When rhombohedral Ti3VS6 (space group R-3) is calculated with mBEEF, the total magnetic moment per atom is 0.2 Bohr magnetons per atom.

When pyrochlore Lu2Ru2O7 is calculated with DFT (LDA), the total magnetic moment per atom is 0.1 Bohr magnetons per atom.

We ran HSE06+D3(BJ) on monoclinic MnBr2 (space group C2/m) and found that its total magnetic moment per atom is 0.0 Bohr magnetons per atom.

When GdPt3Ge (space group P4mm) is calculated with DFT-HSE06, the total magnetic moment per atom is 1.4 Bohr magnetons per atom.

We ran DFT-r2SCAN on tetragonal Sc3CoIn2 (space group P4/mmm) (at 15 GPa) and found that its total magnetic moment per atom is 0.0 Bohr magnetons per atom.

When tetragonal Ti4CoHg (space group P4/mmm) is calculated with DFT-r2SCAN, the total magnetic moment per atom is 0.0 Bohr magnetons per atom.

When tetragonal Sc6Ru4FeCo (space group P4/mmm) (+1% uniaxial strain along [100]) is calculated with DFT-r2SCAN, the total magnetic moment per atom is 0.2 Bohr magnetons per atom.

When monoclinic MoAu5 (space group P2/m) is calculated with DFT-r2SCAN, the total magnetic moment per atom is 0.0 Bohr magnetons per atom.

We ran DFT-HSE06 on VW3Se5Te3 (space group P3m1) and found that its total magnetic moment per atom is 0.1 Bohr magnetons per atom.

When Ba2FeCoO6 (space group Fm-3m) is calculated with PBEsol+SOC, the total magnetic moment per atom is 0.6 Bohr magnetons per atom.

We ran OFR2 on cubic Fe7Ru (space group Fm-3m) and found that its total magnetic moment per atom is 2.4 Bohr magnetons per atom.

We ran SCAN+rVV10 on tetragonal FeCu3Ni3 (space group I4mm) and found that its total magnetic moment per atom is 0.6 Bohr magnetons per atom.

We ran v2-sregTM on tetragonal EuZnSbF (space group P4/nmm) (+0.75% shear strain between [001] and [100]) and found that its total magnetic moment per atom is 1.7 Bohr magnetons per atom.

When L12 PtNi3 (space group Pm-3m) is calculated with optB86b-vdW, the total magnetic moment per atom is 0.6 Bohr magnetons per atom. Experimentally, it has a saturation moment per atom of 0.38 μB (Cu3Au type (L1_2), ordered, annealed, ordered; extrapolated to 0 K).

When monoclinic C16H28CuN2O2 (space group C2/c) (-2.25% biaxial strain in the (100) plane) is calculated with Hartree-Fock, the total magnetic moment per atom is 0.0 Bohr magnetons per atom.

When monoclinic Na2ScMnO4 (space group P2/m) is calculated with DFT-r2SCAN, the total magnetic moment per atom is 0.5 Bohr magnetons per atom.

We ran DFT-HSE06 on cubic Rb2LiHoF6 (space group Fm-3m) and found that its total magnetic moment per atom is 0.4 Bohr magnetons per atom.

When orthorhombic Fe4Co3PdB4 (space group Amm2) (+5.4% shear strain between [100] and [010]) is calculated with DFT-r2SCAN, the total magnetic moment per atom is 1.1 Bohr magnetons per atom.

We ran DFT (LDA) on tetragonal CeBiTe (space group P4/nmm) (on the lattice of LaBiTe) and found that its total magnetic moment per atom is 0.3 Bohr magnetons per atom.

When orthorhombic FeMnNi3 (space group Cmcm) is calculated with DFT-PBEsol, the total magnetic moment per atom is 1.6 Bohr magnetons per atom.

When D023 MnPd3 (space group I4/mmm) (+2% biaxial strain in the (100) plane, other dimensions held) is calculated with DFT-PBEsol, the total magnetic moment per atom is 1.2 Bohr magnetons per atom.

We ran PBE+U on CdCr2Si2O8 (space group P-3c1) and found that its total magnetic moment per atom is 0.0 Bohr magnetons per atom.

When orthorhombic Co2PtNi (space group Pmma) is calculated with rMS-RPBEl, the total magnetic moment per atom is 1.2 Bohr magnetons per atom.

We ran DFT-r2SCAN on monoclinic Ni3Ag2Cu2 (space group C2/m) and found that its total magnetic moment per atom is 0.2 Bohr magnetons per atom.

We ran DFT-PBEsol on trigonal Na2SrMnP2O8 (space group P-3m1) and found that its total magnetic moment per atom is 0.4 Bohr magnetons per atom.

We ran DFT-HSE06 on Nb3MnSi2Sn2 (space group P-6m2) and found that its total magnetic moment per atom is 0.3 Bohr magnetons per atom.

When orthorhombic Fe2PtPdNi4 (space group Pmm2) is calculated with LAK, the total magnetic moment per atom is 1.3 Bohr magnetons per atom.

We ran DFT-r2SCAN on trigonal Pt2PdMn3 (space group P3m1) (remark: not the ground state) and found that its total magnetic moment per atom is 2.1 Bohr magnetons per atom.

We ran WC on tetragonal Cr3VAl4 (space group P4/mmm) and found that its total magnetic moment per atom is 1.1 Bohr magnetons per atom.

When monoclinic ordered MnSi0.5Ge0.5 (space group P2_1) (+1.6% biaxial strain in the (001) plane, other dimensions held) is calculated with DFT-PBEsol, the total magnetic moment per atom is 0.5 Bohr magnetons per atom. As measured, unstrained MnSi0.5Ge0.5 (alloy, B20 cubic chiral, P213) has a saturation moment per atom of 0.5 μB (high-field magnetization).

We ran DFT-HSE06 on orthorhombic MgV2O5 (space group Cmcm) (+3.38% shear strain between [001] and [100]) and found that its total magnetic moment per atom is 0.2 Bohr magnetons per atom.

We ran DFT-r2SCAN on orthorhombic CoAu5In2 (space group Pmm2) and found that its total magnetic moment per atom is 0.2 Bohr magnetons per atom.